compound & symmetry & experimental value & method & result \\
\hline
LaCo3 & R-3m, rhombohedral & - & r2SCAN meta-GGA & lanthanum electric field gradient (V_zz) -15.7 ×10²¹ V/m²; asymmetry parameter of the electric field gradient at La 0.00; magnitude of C_Q(La) 78.2 MHz; highest La NQR frequency 16.8 MHz \\
HfZrSe6 & Pm, monoclinic & - & r2SCAN+rVV10 & stiffness coefficient c44 18.6 GPa; stiffness coefficient c55 9.2 GPa; stiffness coefficient c66 28.3 GPa; stiffness coefficient c15 -0.4 GPa; stiffness coefficient c25 0.2 GPa; stiffness coefficient c35 1.0 GPa \\
monazite-type CaSO4 & - & - & r2SCAN + spin-orbit coupling & spin splitting ΔE_VB 0.00 meV; valence-band linear Rashba/Dresselhaus spin-splitting coefficient 0.00 eV Å; conduction-band spin splitting 0.00 meV; k-linear conduction-band spin-splitting coefficient 0.00 eV Å \\
CrNi9Ga2 & P4/mmm, tetragonal & - & r2SCAN meta-GGA & d_NN(Cr–Ni) 2.47 Å; shortest Ni–Ni bond length 2.47 Å; d_NN(Ni–Ga) 2.49 Å \\
Ag2Pb3Se4 & C2/m, monoclinic & - & r2SCAN+rVV10 & d_NN(Ag–Se) 2.70 Å; d_NN(Pb–Se) 2.92 Å \\
Cs2I3O8(IO3) & P6_3, hexagonal & Cs2I3O8(IO3) (P21/c): volume = 19.29 Å³/atom (293 K, diffraction) & r2SCAN meta-GGA & V/N 18.9 Å³ per atom \\
Hf3ZrC2Sb2 & P3m1, trigonal & - & r2SCAN meta-GGA & interband imaginary permittivity ε″ at 0.5 eV 34; interband imaginary permittivity ε″ at 0.75 eV 34; interband imaginary permittivity ε″ at 1 eV 27; interband imaginary permittivity ε″ at 1.25 eV 23; interband imaginary permittivity ε″ at 1.5 eV 23; interband imaginary permittivity ε″ at 2 eV 19 \\
Zn2InTeO6 & C2/c, monoclinic & - & HSE06 hybrid DFT & calculated E_g^dir 1.19 eV \\
BiRhSbO6 & P-31c, trigonal & - & r2SCAN meta-GGA & T_Curie 85 K; mean-field estimate of the ordering temperature 109 K; paramagnetic Curie temperature θ_p 109 K; width of the magnon spectrum 84 meV \\
Ac3Al2TiO9 & C2/m, monoclinic & - & r2SCAN+U & V/N 12.0 Å³ per atom \\
BaEr2CoO5 & Immm, orthorhombic & - & r2SCAN+U & elastic shear modulus 74.6 GPa; Young modulus 192 GPa; Poisson ratio 0.29; mass density 8.35 g/cm^3; B 149 GPa; universal anisotropic index 0.77 \\
BiSc2O2 & I4/mmm, tetragonal & - & r2SCAN meta-GGA & magnitude of C_Q(Sc) 19.1 MHz; highest Sc NQR frequency 4.10 MHz; oxygen electric field gradient (V_zz) 0.81 ×10²¹ V/m²; asymmetry parameter of the electric field gradient at O 0.00; magnitude of C_Q(O) 0.504 MHz; highest O NQR frequency 0.151 MHz \\
AgGaTeSe & Cc, monoclinic & - & r2SCAN+rVV10 & tellurium electric field gradient (V_zz) -30.1 ×10²¹ V/m²; asymmetry parameter of the electric field gradient at Te 0.70; selenium electric field gradient (V_zz) -17.2 ×10²¹ V/m²; asymmetry parameter of the electric field gradient at Se 0.88 \\
BaNi2Rh & Pmmn, orthorhombic & - & r2SCAN meta-GGA & spectral reflectance R(λ) at 450 nm 51 %; spectral reflectance R(λ) at 550 nm 54 %; spectral reflectance R(λ) at 633 nm 56 %; spectral reflectance R(λ) at 650 nm 57 % \\
Nb4FeSi & P4/mcc & - & r2SCAN + spin-orbit coupling & μ_orb of Nb (spins ∥ c) -0.003 μ_B; μ_orb of Fe (spins ∥ c) 0.054 μ_B; orbital contribution to the Nb magnetic moment with spins oriented along the a axis 0.002 μ_B; orbital contribution to the Fe magnetic moment with spins oriented along the a axis 0.038 μ_B \\
Nd2CuGe2O8 & Cm & - & r2SCAN+U & number of electrons in occupied 5d states per Nd atom 1.1; Nd 5d-band center vs. VBM (occupied states) -2.94 eV; number of electrons in occupied 3d states per Cu atom 9.2; Cu 3d-band center vs. VBM (occupied states) -3.23 eV; number of electrons in occupied 4s states per Ge atom 0.6; Ge 4s-band center vs. VBM (occupied states) -7.20 eV \\
TiRhGe & P-62m, hexagonal & - & r2SCAN meta-GGA & unscreened plasma energy of the conduction electrons 2.39 eV; lowest of the three principal unscreened plasma energies 1.91 eV; position of the lowest plasmon resonance 18.56 eV; percentage of solar radiation absorbed by an opaque slab 45 %; daylight transmission at 10 nm thickness 20 %; width of the energy range where the principal components of Re ε differ in sign 0.00 eV \\
ZrTiMn11 & Cm, monoclinic & - & r2SCAN meta-GGA & Zr 4d projected DOS at the Fermi level (states/eV per Zr atom) 0.66; Ti 3d projected DOS at the Fermi level (states/eV per Ti atom) 0.90; Mn 3d projected DOS at the Fermi level (states/eV per Mn atom) 0.30 \\
Hf2TiPd & P4/mmm, tetragonal & - & r2SCAN meta-GGA & avg. Bader charge (Hf) 0.63 e; avg. Bader charge (Ti) 0.43 e; avg. Bader charge (Pd) -1.68 e \\
K3AlBr6 & Cmc2_1, orthorhombic & - & r2SCAN+rVV10 & calculated bandgap 3.77 eV \\
Ti4C2SbAs & P-6m2, hexagonal & - & r2SCAN meta-GGA & Ti 3d projected DOS at the Fermi level (states/eV per Ti atom) 0.81; C 2p projected DOS at the Fermi level (states/eV per C atom) 0.089; Sb 5s projected DOS at the Fermi level (states/eV per Sb atom) 0.046; Sb 5p projected DOS at the Fermi level (states/eV per Sb atom) 0.50; As 4s projected DOS at the Fermi level (states/eV per As atom) 0.013; As 4p projected DOS at the Fermi level (states/eV per As atom) 0.26 \\
La4AuAsSe2 & P2/m, monoclinic & - & r2SCAN+rVV10 & unscreened plasma energy of the conduction electrons 2.17 eV; lowest of the three principal unscreened plasma energies 1.79 eV; position of the lowest plasmon resonance 11.52 eV; percentage of solar radiation absorbed by an opaque slab 60 %; daylight transmission at 10 nm thickness 66 %; width of the energy range where the principal components of Re ε differ in sign 0.00 eV \\
Ag2MgZr2F14 & C2/m, monoclinic & - & r2SCAN meta-GGA & number of electrons in occupied 4d states per Ag atom 9.3; Ag 4d-band center vs. VBM (occupied states) -2.05 eV; number of electrons in occupied 4d states per Zr atom 1.5; Zr 4d-band center vs. VBM (occupied states) -4.25 eV; number of electrons in occupied 2p states per F atom 5.6; F 2p-band center vs. VBM (occupied states) -3.13 eV \\
Ti7WN8 & Fm-3m & - & r2SCAN meta-GGA & total DOS at the Fermi energy calculated with SOC 0.41 per eV per atom; spin-orbit-corrected cohesive energy E_coh 6.61 eV/atom \\